First-principles data

Within r2SCAN, the (11-20) surface of PbCdSSe in R3m (8.1 Å film) is found to have a calculated energy band gap of 1.89 eV.

spinel Ge3N4 was studied in LDA, where its calculated energy band gap equals 2.03 eV.

Si3GeSn2 in I-4m2 was studied in GLLB-SC, where its calculated energy band gap equals 0.57 eV.

Within PBE0@PBE, ZrCl4 in P2/c, monoclinic is found to have a calculated energy band gap of 5.92 eV.

A freestanding sheet of skippenite (Bi2Se2Te) (1 layer thick) was studied in PBE, where its calculated energy band gap equals 1.18 eV. Experiment gives bulk Bi2Se2Te (alloy, R-3m) a band gap of 0.25 eV (ARPES at 10-80 K).

Within r2SCAN+D3(BJ), Zr2TiSnN4Cl4 in Fmm2, orthorhombic is found to have a calculated energy band gap of 1.72 eV.

Within HSE06@PBE, BaSr2Cl6 in P-6, hexagonal is found to have a calculated energy band gap of 5.88 eV.

A sheet of W3MoS6Se2 in Cm (1 layer) was studied in HSE06, where its calculated energy band gap equals 2.25 eV.

Within PW91, In2Ga2As3Sb in Pmm2, orthorhombic is found to have a calculated energy band gap of 0.00 eV.

A freestanding sheet of CuGaSTe in Pm, monoclinic (2-layer stack) was studied in r2SCAN+D3(BJ), where its calculated energy band gap equals 0.00 eV.

The (100) facet of Ga2PAs in P-4m2, tetragonal (13.7 Å thin film) was studied in HSE06@PBE, where its calculated energy band gap equals 1.44 eV. Measurements on bulk Ga2PAs (alloy, F-43m) find a band gap of 2.0 eV (300 K).

ReWMo2P4I4 in Pm, monoclinic was studied in optB88-vdW, where its calculated energy band gap equals 0.00 eV.

Within HSE06, the (11-20) facet of hexagonal ZnTe in P6_3mc, hexagonal (8.7 Å thin film) is found to have a calculated energy band gap of 2.86 eV. Experimentally, ZnTe (P63mc) has an optical gap of 3.13 eV (nanostructure, 1.5 nm, (11-20) face, UV-Vis absorption).

A freestanding sheet of PbO in Pmn2_1, orthorhombic (2-layer stack) was studied in rev-vdW-DF2, where its calculated energy band gap equals 2.05 eV. Measurements on bulk PbO (P4/nmm) find a band gap of 1.94 eV (300 K, optical absorption).

Within optB88-vdW, a freestanding sheet of MoSSe in Imm2, orthorhombic (2-layer stack) is found to have a calculated energy band gap of 1.10 eV. In the lab, MoSSe (P3m1) shows an optical gap of 1.68 eV (film, 1 layer, photoluminescence).

Within r2SCAN, Al2InGaTe4 in I222 is found to have a calculated energy band gap of 0.00 eV.

Within PBEsol, the (001) surface of pyrite-type PtSb2 in Pa-3 (9.7 Å film) is found to have a calculated energy band gap of 0.00 eV. As measured, bulk PtSb2 (pyrite, Pa-3) has a band gap of 0.11 eV (little temperature dependence up to room temperature).

Sn2GeW3O15 in Cm, monoclinic was studied in HSE06@PBE, where its calculated energy band gap equals 4.03 eV.

The (010) surface of Mn2PAs in Pmc21 (17.7 Å film) was studied in PBEsol, where its calculated energy band gap equals 0.00 eV.

Within r2SCAN, In2AlGaP3As in Cm is found to have a calculated energy band gap of 1.38 eV.

Within HSE06@PBE, the (010) facet of Ga3AlP2As2 in Cm, monoclinic (7.9 Å thin film) is found to have a calculated energy band gap of 1.78 eV.

PbCl2-type BaF2 was studied in HSE06@PBE, where its calculated energy band gap equals 8.95 eV. Measurements on BaF2 (phase not stated) find a band gap of 10.75 eV (4.2 K, direct, from n = 1, 2 exciton series extrapolation, exciton series in ε2).

Within PBE, the (100) facet of theta-Al2O3 in C2/m, monoclinic (5.8 Å thin film) is found to have a calculated energy band gap of 4.19 eV. In experiments on bulk Al2O3 (θ, C2/m), the band gap is 7.4 eV.

Cs2CdHgBr6 in P-3m1, trigonal was studied in PBE, where its calculated energy band gap equals 1.93 eV.